Simulation summary

## ordered InP0.4As0.6 [No. 8], V(As)^{0} defect (site 2 of 3), 30-atom cell
HSE03 results
calculated largest energy gap near the Fermi level: 0.421 eV
calculated gap between the highest occupied and lowest unoccupied levels: 0.000 eV
maximum spin magnetic moment on a single atom: 0.090 μ_B
observed: InP0.4As0.6 (alloy, F-43m): band gap 0.79 eV (film, 77 K, photoluminescence)

## AlNi2Ti2Sb [No. 160], V(Ni)^{0} defect (next to 3 Al, 1 Sb and 4 Ti), 24-atom cell
B3LYP results
calculated largest energy gap near the Fermi level: 0.751 eV
calculated gap between the highest occupied and lowest unoccupied levels: 0.751 eV

## Ag3SBr [R3], Se substituting for Br, 25% Se
MS2 results
calculated largest energy gap near the Fermi level: 0.717 eV
calculated gap between the highest occupied and lowest unoccupied levels: 0.000 eV
observed: Ag3SBr (cubic anti-perovskite, Pm-3m): band gap 0.97 eV (film, photothermal deflection spectroscopy)

## ordered Ge0.5Si0.5O2 [No. 109], Sn(Ge) defect, 1 in 6
LDA results
calculated largest energy gap near the Fermi level: 3.128 eV
calculated gap between the highest occupied and lowest unoccupied levels: 3.128 eV